According to HSE06, Bi1 Br2 O2 Y1 in P21/m, monoclinic has a theoretical band gap of 4.6 eV.
According to r2SCAN, O7 Ta2 Ti1 in I-4m2, tetragonal has a formation energy of -3.1 eV per atom.
According to r²SCAN+rVV10, the (011) surface plane of B2 Ca1 Rh2 in Fddd, orthorhombic has a surface energy of 2.0 J/m².
According to PBE, AlB2-type BaGa2 in P6/mmm has a formation energy of -0.5 eV per atom.
According to r2SCAN, Al1 As1 Se1 Zn1 in R3m, rhombohedral has an electronic permittivity by r2SCAN of 7.28.
According to PBE, P1 Tc1 Ti1 in P-62m, hexagonal has a net magnetic moment of 0.0 μB per atom.
Measurements on F6 Mg1 Pd1 (R-3) find a volume of 12.06 Å³/atom (diffraction). According to r2SCAN, F6 Mg1 Pd1 in R-3, rhombohedral has a volume of 12 Å³ per atom.
At the PBEsol level, the GaIn3P2As2/Ga3InAs4 heterostructure with a cation-first interface and +0.8% strain in Ga3InAs4 shows a size of the barrier's strain of 1.04 %.
At the RPBE level, the (131) surface plane of Ga2 La1 Ni1 in Cmmm, orthorhombic (remark: on (131), nearest to Ga) shows a barrier to splitting gaseous N2 in RPBE of 0.67 eV, a barrier to splitting adsorbed N2 in RPBE of 1.03 eV and a transition-state energy for splitting N2 in RPBE of 0.67 eV.
At the RPBE level, the (001) surface plane of Co1 Ge1 Mg1 in P4/nmm, tetragonal shows an adsorption energy of H by RPBE of 0.25 eV, an adsorption energy of N by RPBE of 0.55 eV and an adsorption energy of H less that of N by RPBE of -0.30 eV.
According to B3LYP-D3(BJ) saddle energies with OrbMol vibrations in transition-state theory and a hole-coating simulation, (diethylamino)(dimethylamino)dimethylstannane at 200 °C has a log10 of the exposure that coats the hole, in Pa·s of 1.52 and a log10 of the slower surface's coated share of -3.48.
According to r²SCAN+rVV10, Br5 Cs1 Sn2 in I4/mcm, tetragonal has a formation energy of -1.2 eV per atom.